DFT results

We ran SevenNet-l3i5 (machine-learned potential) on La2CF (R-3m) (remark: without LO-TO splitting) and found that its ω_max(Γ) is 339 cm^-1.
We ran GLLB-SC on wurtzite aluminum nitride (P6_3mc) (uniaxial strain ε = +2.4% along [11-20]) and found that its computed smallest direct gap is 6.222 eV. Experimentally, unstrained AlN (P63mc) has a band gap of 6.1 eV.
When BaTeF6 (Fdd2) (uniaxial strain ε = -2% along [010]) is calculated with optB88-vdW, the CBM effective mass is 3.32 m₀.
We ran PET-OMAD-S (machine-learned potential) on NaYBi6 (P4/mmm) (at 3 GPa) and found that its atomic volume is 28 A^3/atom.
We ran AM05 on CuGa2 (P4/mmm) and found that its electronic DOS in a window of about ±0.2 eV centered on the Fermi energy is 0.353 states/eV per atom and its Fermi-surface average of v_F is 10.62 10⁵ m/s.
When InScO2Se (P2/m) is calculated with DFT-PBEsol, the ρ_calc is 5.416 g/cm3, the mean NN distance is 2.166 Å, the length of lattice vector a is 4.239 Å, the lattice parameter b is 3.383 Å, the c lattice constant is 6.146 Å and the lattice angle β of the conventional cell is 109.6 °.
We ran DFT-PBE on In3PAsSb (Imm2) (+0.75% biaxial strain in the (100) plane) and found that its atomic volume is 31 A^3/atom.
When Mn2SeTe (P-6m2) (uniaxial strain ε = -3.6% along [0001]) is calculated with DFT-PBE (remark: doubtful), the electronic DOS in a window of about ±0.2 eV centered on the Fermi energy is 0.255 states/eV per atom.
When VTiBa2S6 (P-3m1) (+2% equibiaxial strain in (0001)) is calculated with DFT-PBE, the strain component in the direction normal to (0001) is -0.655 %.
When SnMgNa2 (P6_3/mmc) is calculated with optB86b-vdW, the computed band gap is 0.0 eV.
When AlInSe3 (P6_3/mmc) (in the InAlS3 lattice) is calculated with DFT-PBE, the mean NN distance is 2.439 Å and the first-shell ⟨d⟩ at the Se site is 2.539 Å.
We ran PET-OMat-S (machine-learned potential) on AlGa2In3N6 (P3m1) and found that its modulus of rigidity (Hill average) is 74.48 GPa, its Hill-averaged Young's modulus is 189.9 GPa, its elastic tensor component C11 is 241.0 GPa, its elastic tensor component C12 is 90.58 GPa, its elastic tensor component C13 is 78.00 GPa and its elastic tensor component C33 is 293.4 GPa.
When CuCo (C2/m) (uniaxial strain ε = -0.8% along [100]) is calculated with MEAM (force field), the strain energy is 0.455 meV atom⁻¹ and the uniaxial tensile stress (negative in compression) is -1.567 GPa.
When CdKSb (P4/nmm) (under uniaxial strain of +1.5% in the [110] direction, other dimensions fixed) is calculated with DFT (r2SCAN), the mean NN distance is 3.183 Å, the shortest bond length from Sb to its first coordination sphere is 2.984 Å and the maximum distance from Sb to its first-shell neighbors is 2.984 Å.
When MoNbSSe3 (P3m1) (+1% equibiaxial strain in (0001)) is calculated with rev-vdW-DF2, the atomic volume is 21 A^3/atom.
When a two-dimensional crystal of ZnAl2S4 (zinc thioaluminate) is calculated with DFT-PBEsol (remark: doubtful), the electron work function is 3.3 eV.
We ran DFT (LDA) on Al3PAsSb (P3m1) and found that its elastic tensor component C13 is 36.08 GPa, its elastic tensor component C33 is 142.6 GPa, its elastic tensor component C44 is 34.83 GPa, its Poisson's ratio (Voigt–Reuss–Hill average) is 0.261, its empirically estimated Vickers hardness is 6.046 GPa and its polycrystalline longitudinal sound velocity is 5.824 km s⁻¹.
We ran LAK on cubic lead titanate (Pm-3m) and found that its formation enthalpy is -2.7 eV atom⁻¹. When PbTiO3 (distorted CaTiO3 type, P4mm) is measured, the formation enthalpy is -286.5 kcal/mol, or -2.485 eV/atom (298 K).
When SiGe (P3m1) (uniaxial strain ε = +1% along [0001]) is calculated with hybrid DFT (HSE06), the computed band gap is 1.0 eV. Experiment gives Si0.5Ge0.5 (alloy, amorphous) an optical gap of 1.45 eV (film, hydrogenated a-Si,Ge:H, about 50 at.% Ge, glow discharge, Tauc plot).
We ran DFT-PBEsol on Ni3Sc (Pm-3m) and found that its atomic volume is 12 A^3/atom.
We ran SevenNet-l3i5 (machine-learned potential) on Al4SnMgO8 (C2/m) and found that its frequency of the lowest Γ-point optical mode (negative values denote imaginary frequencies) is -117.5 cm^-1.
When InSbSe3 (R3m) (-1.5% equibiaxial strain in (0001)) is calculated with r2SCAN+D3(BJ) (remark: without LO-TO splitting), the ω_max(Γ) is 219 cm^-1.
We ran PET-OMAD-S (machine-learned potential) on AlAg (R-3m) and found that its atomic volume is 16 A^3/atom.
When Mg2AsI (R3m) (+3% biaxial strain in the (0001) plane) is calculated with PET-OMAD-S (machine-learned potential), the atomic volume is 32 A^3/atom.
When WNiSi4 (F222) is calculated with DFT-PBE, the electronic DOS in a window of about ±0.2 eV centered on the Fermi energy is 0.686 states/eV per atom.
We ran DFT-PBEsol on Ni4FeDy (P-6m2) and found that its length of lattice vector a is 4.827 Å, its c lattice constant is 3.908 Å, its ρ_calc is 9.541 g/cm3 and its mean NN distance is 2.463 Å.
When In2Sc5N7 (C2/m) is calculated with DFT (LDA) (remark: doubtful: it includes the strain energy of another functional's geometry), the formation enthalpy is -1.6 eV atom⁻¹.
We ran r2SCAN+D4 on wurtzite AlAs (P63mc) (-2.4% uniaxial strain along [11-20]) and found that its computed band gap is 1.9 eV. Experiment gives unstrained AlAs (zinc blende, F-43m) a band gap of 2.1 eV (photoresponse of surface barrier contact).
When Ni6Pt5Mn (P4/mmm) (+1% equibiaxial strain in (001)) is calculated with DFT-PBEsol, the computed band gap is 0.0 eV.
We ran PBE0@PBE on AlB3As4 (Imm2) and found that its computed smallest direct gap is 1.662 eV.
We ran DFT (LDA) on TiZr2HfSi4 (Pmm2) (under 12 GPa) and found that its atomic volume is 15 A^3/atom.
When a two-dimensional crystal of MoWS2Te2 (biaxially strained in plane by +4.8%) is calculated with DFT (LDA), the ionization potential is 5.3 eV.